Crystal & Space group & Functional & Remark & Calculated bandgap [eV] & expt. \\
\hline
chalcopyrite SnMgAs$_2$ & - & r2SCAN meta-GGA & - & 0.97 & - \\
BeCsCl$_3$ & R3m, rhombohedral & HSE06 hybrid DFT & - & 6.64 & - \\
K2NiF4-type ZrBa$_2$S$_4$ & - & DD-r2SCANH with spin-orbit coupling & - & 1.73 & - \\
Mn$_2$CuO$_6$ & P$\bar{3}$1m, trigonal & r2SCAN+U & - & 0.00 & - \\
RuCa$_3$NaO$_6$ & R$\bar{3}$c, rhombohedral & HSE06 hybrid DFT & - & 2.83 & - \\
RhAsS & P2$_1$3, cubic & DD-r2SCANH with spin-orbit coupling & - & 1.67 & RhAsS (phase not stated): band gap = 1.2 eV \\
Ni$_4$Mn & Cmmm, orthorhombic & r2SCAN meta-GGA & - & 0.00 & - \\
Al$_5$Sc$_3$O$_{12}$ & Ia$\bar{3}$d, cubic & r2SCANh & - & 5.51 & - \\
Be$_2$MgTe$_3$ & Cc, monoclinic & r2SCANh & - & 2.93 & - \\
AlCuGeS$_4$ & I$\bar{4}$, tetragonal & HSE06 hybrid DFT & - & 2.97 & - \\
La3YO & Pm-3m & r2SCAN+rVV10 & - & 0.00 & - \\
In$_2$LiPS$_2$ & I$\bar{4}$m2, tetragonal & HSE06 hybrid DFT & - & 2.16 & - \\
Bi4Te3Se3 & R3m & HSE06 hybrid DFT & - & 0.68 & - \\
Sc$_2$GeSe & R$\bar{3}$m, rhombohedral & HSE06 hybrid DFT & - & 0.00 & - \\
InZnAgSe$_3$ & C222$_1$, orthorhombic & TASK & - & 1.42 & - \\
PbSiO4 & I-4 & DD-r2SCANH with spin-orbit coupling & - & 5.06 & - \\
VTl$_3$Se$_4$ & I$\bar{4}$3m, cubic & DD-r2SCANH with spin-orbit coupling & - & 2.37 & - \\
V$_2$ScK$_3$O$_8$ & P$\bar{3}$m1, trigonal & DFT (PBEsol) & - & 3.10 & - \\
Rb2GeBr2F4 & I4/mmm & optB86b-vdW & - & 3.54 & - \\
Mo$_3$Y$_2$Ge$_4$ & Pnma, orthorhombic & r2SCAN meta-GGA & - & 0.00 & - \\
Ba$_2$N$_2$Br & C2/c, monoclinic & HSE06 hybrid DFT & - & 0.00 & - \\
HfLi$_2$O$_3$ & C2/c, monoclinic & HSE06 hybrid DFT & - & 6.02 & - \\
YNaO$_2$ & C2/c, monoclinic & r2SCAN meta-GGA & - & 5.06 & - \\
Cd$_2$GeTe$_4$ & I$\bar{4}$, tetragonal & HSE06+D3 & - & 1.34 & - \\
Ti$_4$K$_2$O$_9$ & C2/m, monoclinic & HSE06 hybrid DFT & - & 4.81 & band gap = 3.54 eV (optical absorption edge) \\
MgCa$_2$BaSi$_2$O$_8$ & P$\bar{3}$, trigonal & HSE06 hybrid DFT & - & 7.01 & - \\
LaSrNaBr$_6$ & P3, trigonal & HSE06 hybrid DFT & - & 5.17 & - \\
PtMgSm$_2$O$_6$ & P2$_1$/c, monoclinic & HSE06 hybrid DFT & 4f levels left out & 3.90 & - \\
half-Heusler PtYSb & - & HSE06 hybrid DFT & - & 0.79 & band gap = 0.16 eV (high-temperature resistivity) \\
Sr2Cu2ZrS5 & C2/m & HSE06 hybrid DFT & - & 0.86 & - \\
Zr$_7$O$_{11}$N$_2$ & P1, triclinic & G0W0 with spin-orbit coupling & - & 4.86 & - \\
CdMgTe$_2$ & P$\bar{4}$m2, tetragonal & HSE06 hybrid DFT & - & 2.31 & - \\